Compound	Space group	Case	Theory	Remark	Result	experiment
(001) MoAl2O6 surface	P4_2/mnm	film thickness 17.1 Å	LAK	doubtful: it includes the strain energy of another functional's geometry	surface energy 1.53 J/m²	-
InZnPt2Sr	I-4m2	Cu substituting for Zn, sublattice concentration 1/5	DFT (r2SCAN)	-	density of states within about 0.4 eV of the Fermi level 0.408 states/eV per atom	-
SnGaIr2Sr	P4/nmm	neutral C interstitial, relative to the pure elements, supercell of 30 atoms	MACE-MPA-0 (machine-learned potential)	-	formation energy 1.59 eV	-
BaCaO2	Pnma	(010) surface, 3.7 Å film	HSEsol	-	calculated smallest direct gap 2.362 eV	-
(001) AuHf4S8 surface	F-43m	film thickness 5.2 Å	DFT-PBEsol	-	mean distance to the nearest neighbour 2.424 Å; distance between the film's outermost nuclei 2.942 Å; shortest distance between two atoms 2.405 Å	-
Co4ScMgB4	P4/mmm	Ag substituting for Mg, sublattice concentration 1/4	MS-B86bl	-	density of states within about 0.4 eV of the Fermi level 0.349 states/eV per atom	-
orthorhombic barium vanadium trisulfide	-	-	DFT-PBEsol	-	lattice constant a 6.645 Å; lattice constant b 11.40 Å; lattice constant c 5.502 Å; density 4.535 g/cm³; mean distance to the nearest neighbour 2.452 Å; shortest distance between two atoms 2.199 Å	a = 6.757, b = 11.487, c = 5.599 Å (diffraction, on the paper's own axes); BaVS3 (hexagonal, P63/mmc): density 4.28 g/cm³ (X-ray diffraction)
Mg3Ga	Pmmn	Hg substituting for Ga, 1 in 8	r2SCAN+D3(BJ)-ATM	-	density of states within about 0.4 eV of the Fermi level 0.343 states/eV per atom	-
Pd6Sr2BSi	C2/m	neutral H interstitial, relative to the pure elements, supercell of 30 atoms	BEEF-vdW	doubtful: it includes the strain energy of another functional's geometry	formation energy 0.46 eV	-
Ta2MgS4	Imm2	N substituting for S (4-fold site), sublattice concentration 1/20	hybrid DFT (HSE06)	-	substitution energy 1.16 eV	-
(010) Al2InP3 surface	Cc	film thickness 17.8 Å	DFT (r2SCAN)	-	calculated smallest direct gap 1.966 eV	-
ZnSnSCl2	Cmcm	-	G0W0+BSE	-	binding energy of the lowest direct exciton 0.390 eV; refractive index at 589 nm with excitons 2.467	-
PdPt2	I4/mmm	-	DFT-PBEsol	-	calculated band gap 0.00 eV	-
ordered Hf0.25Zr0.75Re2	P3m1	-	vdW-DF-C09	-	density of states within about 0.4 eV of the Fermi level 0.928 states/eV per atom	-
AlAu2La2	P4/mbm	-	DFT-PBEsol	without LO-TO splitting	highest zone-center phonon frequency 165 cm⁻¹	-
Sn2PbCaO6	Amm2	Sc substituting for Ca, doped with 25% scandium	hybrid DFT (HSE06)	-	calculated widest gap near the Fermi level 2.965 eV; calculated gap between filled and empty levels 0.000 eV	-
ordered Ta1.5Nb2.5N3	Amm2	-	DFT-PBEsol	-	volume 11.6 Å³ per atom	-
(11-20) ordered MgS0.5Te0.5 surface	R3m	film thickness 12.8 Å	DFT-PBEsol	-	electron affinity 3.48 eV	-
pentatantalum trisilicide	Fmmm	Pt substituting for Si (10-fold site), sublattice concentration 1/12	MACE-MPA-0 (machine-learned potential)	-	substitution energy 0.46 eV	-
(101) Zn2Ag4Ca surface	I4/mmm	film thickness 12.5 Å	r2SCAN+rVV10	-	surface energy 1.22 J/m²	-
GaTa6Sb	Pm-3	neutral vacant Ga site, relative to the pure elements, supercell of 32 atoms	PET-OMAD-S (machine-learned potential)	-	formation energy 4.19 eV	-
Al5Pt11	P2/m	neutral vacant Pt site (site 5 of 7), in the platinum-rich limit, using a cell of 32 atoms	DFT-PBEsol	-	formation energy 1.95 eV	-
V2Nb4C3	-	(10-10) thin film, thickness ≈ 9 Å, indexed as {11-20} in the underlying hexagonal cell, Hf substituted for the outermost Nb	PBEsol+DMFT	-	largest lasting moment of a d shell in the paramagnet 0.390 μB; largest instantaneous moment of a d shell 1.872 μB; mass enhancement of the quasiparticles 1.165	-
Cs4H3Br	Pmmm	-	HSEsol	doubtful	mean electron effective mass 0.61 electron masses	-
Ni7Co	P-6m2	neutral C interstitial, periodic cell with 24 atoms	r2SCAN+rVV10	-	density of states within about 0.4 eV of the Fermi level 1.229 states/eV per atom; spin polarisation near the Fermi level -72.73 %; largest spin moment on one atom 2.056 μB	-
BiInO2	R-3m	-	TM	doubtful	density of states within about 0.4 eV of the Fermi level 0.199 states/eV per atom	-
15R-carborundum	-	Ge substituting for Si (site 5 of 5), sublattice concentration 1/35	hybrid DFT (HSE06)	-	calculated widest gap near the Fermi level 2.904 eV; calculated gap between filled and empty levels 2.904 eV	undoped SiC (15R, R3m): band gap 3.02 eV
SrAuP	Cmc21	(100) surface, 12.0 Å film	HSE12s	-	ionization potential 4.51 eV	-
Al2RhRu	Fm-3m	neutral vacant Ru site, periodic cell with 32 atoms	AM05	doubtful	density of states within about 0.4 eV of the Fermi level 0.394 states/eV per atom	-
TaMoSiC3	Cm	-	r2SCAN+D3(BJ)-ATM	-	density of states within about 0.4 eV of the Fermi level 0.449 states/eV per atom	-
ordered In0.5Ga0.5P0.5Sb0.5	I2_12_12_1	neutral In on the P site, periodic cell with 32 atoms	DFT (r2SCAN)	-	mean outward shift of the defect site's first shell of neighbours 0.191 Å; largest shift of a host atom 0.240 Å	-
GaFeCsF6	P312	neutral Ga interstitial, periodic cell with 27 atoms	DFT (r2SCAN)	doubtful: the moment doesn't fit the electron count, so bands are partly filled on this k-mesh	net spin moment of the cell 12.43 μB; largest spin moment on one atom 3.571 μB	-